First-principles data

Task: estimate the GGA-PBEsol result for Ni6PtCoSi8 in #6.
Answer: average volume per atom 12 Å^3/atom

Task: estimate the TPSS result for rock-salt NaBr in Fm-3m.
Answer: average volume per atom 27 Å^3/atom
Measurements on it find a volume of 26.65 Å³/atom (305 K, diffraction).

Task: estimate the PET-OMat-S (machine-learned potential) result for Ti2ZrN2O in #107.
Answer: average volume per atom 11 Å^3/atom

Task: estimate the GGA-PBEsol result for Bi3AlGa2 in #119.
Answer: average volume per atom 32 Å^3/atom

Task: estimate the MACE-MPA-0 (machine-learned potential) result for Na6SbPS8 in P-4.
Answer: average volume per atom 23 Å^3/atom

Task: estimate the r²SCAN result for SnInAg in #156.
Answer: average volume per atom 23 Å^3/atom

Q: What does GGA-PBE give for B6N3As2P in #157?
A: The average volume per atom is 10 Å^3/atom.

Task: estimate the PBEsol+D3 result for Cd6SeS5 in #157.
Answer: average volume per atom 25 Å^3/atom

Q: What does PBE+D3(BJ) give for ZnTe?
A: The average volume per atom is 28 Å^3/atom.
As measured, it has a volume of 28.22 Å³/atom (diffraction).

Task: estimate the GGA-PBE result for Al4NiCo2Rh in #123.
Answer: average volume per atom 12 Å^3/atom

Q: What does CHGNet 0.3.0 (machine-learned potential) give for AlVLi2O4 in #59?
A: The average volume per atom is 10 Å^3/atom.

Q: What does PET-OMAD-S (machine-learned potential) give for Cu5PdP2As2 in Fmm2?
A: The average volume per atom is 16 Å^3/atom.